Computed values

formula; space group; case; experiment; functional; result
Ba2CuO2F2; I4/mmm; +1.8% shear strain between [110] and [001]; -; DFT (r2SCAN); "average nearest-neighbor distance 2.384 Å; shortest center-to-vertex distance in the F coordination polyhedron 2.708 Å; maximum first-shell bond length around fluorine 2.906 Å"
HfPtCuSi2; I-4m2; -; -; MACE-MPA-0 (machine-learned potential); lowest optical phonon frequency at Γ (imaginary shown as negative) 68.57 cm⁻¹
Ge2BiSbTe5; R3m; -; -; optB86b-vdW; ΔHf -0.14 eV/atom
cubic Laves phase NbCr2; -; -1.2% [110] uniaxial strain; -; hybrid DFT (HSE06); lowest optical phonon frequency at Γ (imaginary shown as negative) 197.8 cm⁻¹
HgTaPd; P4/nmm; -; -; hybrid DFT (HSE06); DOS within ~0.2 eV of EF 0.323 states/eV per atom
WC-type NbN; P-6m2; at 5 GPa; -; MN12-SX; DOS within ~0.2 eV of EF 0.024 states/eV per atom
Ta3C2; P4/mbm; -; -; DFT (r2SCAN); volume per atom 12.0 Å^3/atom
Lu2S2Te; Immm; -; -; DFT-PBEsol; "relative permittivity εr (electronic contribution, averaged over directions) 7.780; n_avg (long-wavelength limit, mean over directions) 2.789"
Zn3Al; Cmmm; -; -; PET-MAD-S 1.6 (machine-learned potential); ΔHf 0.02 eV/atom
Fr2AgCl5; P4/mmm; -; -; DFT-PBEsol; ΔHf -1.19 eV/atom
Eu10MgCd; I4/mmm; -; -; DFT (r2SCAN); "transverse acoustic velocity vT in polycrystalline form 1.369 km/s; Debye characteristic temperature from elastic data 133.3 K"
Lu2In3Ga3N8; P3m1; -; -; hybrid DFT (HSE06); ΔHf -0.50 eV/atom
magnesium orthogermanate; Imma; -; Mg2GeO4 (Fd-3m): refractive index = 1.769 (powder, at 589 nm, grain immersion in white light); DFT-PBEsol; "lowest optical phonon frequency at Γ (imaginary shown as negative) 151.3 cm⁻¹; relative permittivity εr (electronic contribution, averaged over directions) 3.444; n_avg (long-wavelength limit, mean over directions) 1.856"
Ga3AlN2As2; Pmm2; -; -; TASK; DOS within ~0.2 eV of EF 0.055 states/eV per atom
Pt2Mo-type VNi2; Immm; -0.8% biaxial strain in the (001) plane; -; DFT (r2SCAN); "DOS within ~0.2 eV of EF 0.792 states/eV per atom; mean carrier speed at the Fermi energy 3.706 10⁵ m/s; E(ε) − E(0) 1.972 meV/atom; average in-plane stress (σxx + σyy)/2 (tensile > 0) -3.710 GPa"
BaCu2Ni; R3m; on the lattice of BaIr2Ni; -; DFT (r2SCAN); "ρab (phonon-limited, 300 K) 8.964 μΩ-cm; phonon-induced electrical resistivity in the c direction at 300 K 45.26 μΩ-cm; EPC constant λ 0.230; mean free path of electrons at 300 K 11.31 nm"